Computed values

| Crystal | Symmetry | System | Functional | Computed band gap [eV] | expt. |
|---|---|---|---|---|---|
| YPt2Al intermetallic | R-3m, no. 166 | (11-20) facet, d_slab = 8.7 Å | optB88-vdW | 0.0 | - |
| MgYAg2 intermetallic | P4/mmm, no. 123 | - | OFR2 | 0.0 | - |
| Pd5NiGeSi2(010) surface | Amm2, no. 38 | d_slab = 22.5 Å | r2SCAN+rVV10 | 0.0 | - |
| Zr3NbC2N2(11-20) surface | P-6m2, no. 187 | d_slab = 7.9 Å | r²SCAN | 0.0 | - |
| ZrSiC2 | Cm, no. 8 | - | HSE06 | 0.5 | - |
| Cu2Bi2O2SSe | P4mm | sheet, 2 layers | HISS | 0.0 | bulk BiCuOS0.5Se0.5 (alloy, P4/nmm): band gap 0.89 eV (infrared diffuse reflectance) |
| K2CdGeSe4 | - | (100) film, about 8 Å thick (on the ordered crystal's own axes), with S for the outermost Se | HISS+SOC | 3.1 | - |
| Hf4ZrBN4 | I4/m, no. 87 | - | r²SCAN | 0.0 | - |